First-principles data

formula; symmetry; system; theory; volume [Å³/atom]; experiment
carbon diselenide; No. 64; -; r2SCAN+D3(BJ); 28.9; -
In2GaB2N5; Cm; -; DFT-PBEsol; 10.1; -
HfSi3C4; No. 38; Pm order; GFN1-xTB (tight binding); 12.5; -
strontium peroxide; No. 139; -2% uniaxial strain along [100]; r2SCAN+SOC; 13.8; unstrained SrO2 (I4/mmm): volume 13.76 Å³/atom (diffraction)
Zr2P2Te; Immm; -; DFT-r2SCAN; 25.4; -
rock-salt CdTe; Fm-3m; -0.8% uniaxial strain along [001]; DFT-r2SCAN; 28.0; unstrained CdTe (F-43m): volume 34.01 Å³/atom (diffraction)
CdZn3Se3Te; No. 44; -; GAM; 28.1; -
LiTiRhPb; No. 216; -; DFT-PBEsol; 15.8; -
Rb2GeSe2O8; No. 166; -; SevenNet-l3i5 (machine-learned potential); 16.1; -
NaAlSi; No. 129; -2% biaxial strain in the (001) plane; PBEsol+D3(BJ); 19.0; unstrained NaAlSi (P4/nmm): volume 21.03 Å³/atom (diffraction)
TaPd; P4/nmm; -; DFT-PBEsol; 16.1; -
CoNi3Si4; No. 26; -4.5% biaxial strain in the (001) plane; SevenNet-l3i5 (machine-learned potential); 11.7; -